- GeBiSbSe4 (R3m): rev-vdW-DF2 volume 27 Å³/atom
- Sn3S2Se (P-3m1), +1% uniaxial strain along [11-20], other dimensions held: DFT-r2SCAN total energy per atom referenced to zero strain 0.736 meV atom⁻¹, tension-positive uniaxial stress 0.961 GPa
- Sr3Nb2TiO9 (P-3m1), uniaxial strain ∥ [0001]: +0.75%: DFT-PBEsol volume 13 Å³/atom
- Ga2SiO5 (Pnnm), ε_biax = +1% in the (010) plane, all other strains zero: DFT-PBE total energy per atom referenced to zero strain 1.974 meV atom⁻¹, average of the two in-plane principal stresses (tension taken as positive) 2.883 GPa
- MgCd2SnO4 (P3m1): DFT (LDA) electronic density of states near the Fermi level (within about 0.2 eV) 0.084 states/eV per atom
- ScBPAs (R3m): MACE-MPA-0 (machine-learned potential) (remark: without LO-TO splitting) top zone-centre optical mode 517 cm⁻¹
- Cu, uniaxial strain ∥ [111]: +0.8%: DFT-PBEsol computed electronic band gap 0.0 eV; vs lab value: unstrained Cu (Fm-3m): band gap = 0 eV (a metal, no gap)
- W2AlN3 (P3m1): rVV10+SOC (remark: doubtful: it includes the strain energy of another functional's geometry) formation energy -0.5 eV atom⁻¹
- MoN (P63/mmc), -3% uniaxial strain along [0001]: DFT-PBE electronic density of states near the Fermi level (within about 0.2 eV) 0.403 states/eV per atom, tension-positive uniaxial stress -19.97 GPa
- Hf2ZrTiN4Br4, ultrathin sheet, under an in-plane biaxial strain of +1.5%: DFT-r2SCAN (remark: doubtful) electron affinity 5.1 eV
- Na5PF2 (P4/mmm), external pressure of 12 GPa: PBE+D4 (remark: doubtful) electronic density of states near the Fermi level (within about 0.2 eV) 0.105 states/eV per atom
- KAu5 (P6/mmm): DFT (LDA) volume 20 Å³/atom; vs lab value: volume = 20.75 Å³/atom (diffraction)